{"formula": "lead dibromide", "sg": "R-3m", "case": "atomically thin sheet, 3L", "xc": "rVV10", "computed band gap E_g [eV]": 2.41, "measured": "bulk PbBr2 (Pnma): band gap 4.1 eV (8 K, two-photon excitation spectroscopy)"}
{"formula": "ordered In₀.₅Ga₀.₅S₀.₅Se₀.₅", "sg": "R3m", "case": "atomically thin sheet, 1 monolayer", "xc": "PBE+D3(BJ)", "cleavage energy [J/m2]": 0.30}
{"formula": "ordered BiSbSe₁.₅S₁.₅", "case": "atomically thin sheet", "xc": "DFT (PBE)", "mixing enthalpy ΔH_mix with respect to BiSbS₃ and BiSbSe₃ in the same 2D structure [meV/atom]": 11.40}
{"formula": "Ir₂NiSi₆", "sg": "I4/mmm", "xc": "PET-OMat-S (machine-learned potential)", "average volume per atom [Å3/atom]": 14.8}
{"formula": "stishovite (silicon dioxide)", "case": "N on the O site (N_{O}), 1-in-16 replacement", "xc": "PBE+D3(BJ)", "remark": "doubtful: it includes the strain energy of another functional's geometry", "ΔE_sub [eV]": 4.07}
{"formula": "Ca3NSb", "sg": "Pm-3m", "xc": "DFT-LDA", "computed widest DOS gap near the Fermi level E_F [eV]": 0.244, "computed occupied-unoccupied gap [eV]": 0.244}
{"formula": "GaAl₂N₃", "sg": "P3m1", "case": "Zn on the Al site (Zn_{Al}) (site 3 of 4), 1-in-16 replacement", "xc": "DFT (PBEsol)", "ΔE_sub [eV]": 4.49}
{"formula": "t-hafnium dioxide", "case": "(100)-oriented surface, 3.6 Å thin film", "xc": "DFT (PBE)", "remark": "doubtful: it includes the strain energy of another functional's geometry", "surface formation energy [J/m2]": 0.87}
{"formula": "ordered TiBr₁.₅Cl₂.₅", "sg": "P1", "xc": "PBE+D3(BJ)", "remark": "doubtful", "m_e* [m0]": 3.41}
{"formula": "potassium hexachloromolybdate(IV)", "sg": "Fm-3m", "case": "(111)-oriented surface, 16.8 Å thin film", "xc": "PET-OMat-S (machine-learned potential)", "surface formation energy [J/m2]": 0.04}
{"formula": "PtNiCu₂", "sg": "C2/m", "case": "(010)-oriented surface, 6.6 Å thin film", "xc": "optB88-vdW", "electronic DOS in a window of about ±0.2 eV centered on the Fermi energy [states/eV per atom]": 0.944, "near-E_F spin polarization [%]": -24.88, "highest spin moment of any atom [μB]": 0.597}
{"formula": "Si₅C₃Ge₂", "sg": "Cm", "case": "neutral native Ge interstitial (Geᵢ), 30-atom supercell", "xc": "AM05", "remark": "doubtful: the average over energy may be far from the value at the Fermi level itself, and can even change the other way", "electronic DOS in a window of about ±0.4 eV centered on the Fermi energy [states/eV per atom]": 0.174}